We ran DFT (r2SCAN) on LaIr2Ga2 (P4/nmm, no. 129) and found that its atomic volume is 18.9 Å3/atom.
In the lab, GaN (P63mc) shows a volume of 11.52 Å³/atom (diffraction). We ran DFT (r2SCAN) on NaCl-type gallium(III) nitride and found that its atomic volume is 9.4 Å3/atom.
We ran DFT (r2SCAN) on Zr2Au3Al4 (P21/c, no. 14) (spin-unpolarized) and found that its atomic volume is 17.5 Å3/atom.
When SrSn4O9 (P321, no. 150) is calculated with DFT (r2SCAN), the atomic volume is 15.5 Å3/atom.
When PdCrSbO6 (P42nm, no. 102) is calculated with DFT (r2SCAN), the atomic volume is 10.7 Å3/atom.
We ran DFT (r2SCAN) on Zr2AuZn (Pmmn, no. 59) and found that its atomic volume is 19.3 Å3/atom.
We ran HSEsol on Cd23Be6GeSe30 (P1) and found that its atomic volume is 25.2 Å3/atom.
As measured, Bi2Se3 (R-3m) has a volume of 28.38 Å³/atom (diffraction). When rhombohedral Bi2Se3 (R-3m) is calculated with SCAN, the atomic volume is 29.7 Å3/atom.
We ran r2SCAN+rVV10 on GaPb2Sb (I-42d, no. 122) and found that its atomic volume is 34.9 Å3/atom.
When L10 TiGa (spin-unpolarized) is calculated with DFT (r2SCAN), the atomic volume is 15.4 Å3/atom.
We ran DFT (r2SCAN) on Fe4Ir (I4/m, no. 87) and found that its atomic volume is 12.4 Å3/atom.
We ran r2SCAN+rVV10 on Ag18Bi5RuSe18 (P1, no. 1) and found that its atomic volume is 23.1 Å3/atom.
When Zr6CN5 (C2/m, no. 12) is calculated with DFT (r2SCAN), the atomic volume is 12.2 Å3/atom.
We ran r2SCAN+rVV10 on BiOSe (I4/mmm, no. 139) and found that its atomic volume is 20.4 Å3/atom.
When In7Sb24BS48 (Cm, no. 8) is calculated with HSE06+D3, the atomic volume is 24.2 Å3/atom.
We ran r2SCAN+rVV10 on Cs4CaCl6 (R-3c) and found that its atomic volume is 36.0 Å3/atom.
We ran DFT (r2SCAN) on Hf6CN5 (C2/m) and found that its atomic volume is 11.8 Å3/atom.
When SrFe2(PO4)2 (P21/c, no. 14) is calculated with r2SCAN+U, the atomic volume is 12.3 Å3/atom.
When CuGe64 (R-3m, no. 166) is calculated with DFT (r2SCAN), the atomic volume is 22.8 Å3/atom.
We ran DFT (r2SCAN) on CaLaAlO4 (P212121, no. 19) and found that its atomic volume is 14.8 Å3/atom.
We ran hybrid DFT (HSE06) on Hg2ZnS3 (Cmc21) and found that its atomic volume is 23.7 Å3/atom.
In the lab, Tl2HgSnTe4 (I-42m) shows a volume of 31.54 Å³/atom (175 K, diffraction). We ran r2SCAN+rVV10 on Tl2HgSnTe4 (I-42m, no. 121) and found that its atomic volume is 32.5 Å3/atom.
When V2W4Mo3 (P-3m1, no. 164) is calculated with DFT (r2SCAN), the atomic volume is 15.2 Å3/atom.
When MnAl4 (I4/m) is calculated with DFT (r2SCAN), the atomic volume is 14.8 Å3/atom.
We ran r2SCAN+U+rVV10 on ZnMnTeO6 (P312) and found that its atomic volume is 10.6 Å3/atom.
Experimentally, NiV2O6 (P-1) has a volume of 10.88 Å³/atom (diffraction). When nickel metavanadate (NiV2O6) (P42/mnm, no. 136) is calculated with r2SCAN+U+rVV10, the atomic volume is 9.7 Å3/atom.
We ran r2SCAN+rVV10 on Ho3SnSe2 (P-3m1, no. 164) and found that its atomic volume is 25.1 Å3/atom.
We ran r2SCAN+U on Na2NiSnO4 (P2/m) and found that its atomic volume is 11.2 Å3/atom.
When Mo2Ir2PtB5 (Imm2, no. 44) is calculated with DFT (r2SCAN), the atomic volume is 10.7 Å3/atom.
We ran DFT (r2SCAN) on Ti11Se4 (C2/m, no. 12) and found that its atomic volume is 16.6 Å3/atom.
When MgIn2SiN4 (I-42m, no. 121) is calculated with DFT (r2SCAN), the atomic volume is 12.9 Å3/atom.
When Tl2PbHfSe4 (C2/c) is measured, the volume is 27.82 Å³/atom (296 K, diffraction). We ran r2SCAN+rVV10 on Tl2PbHfSe4 (C2/c, no. 15) and found that its atomic volume is 28.0 Å3/atom.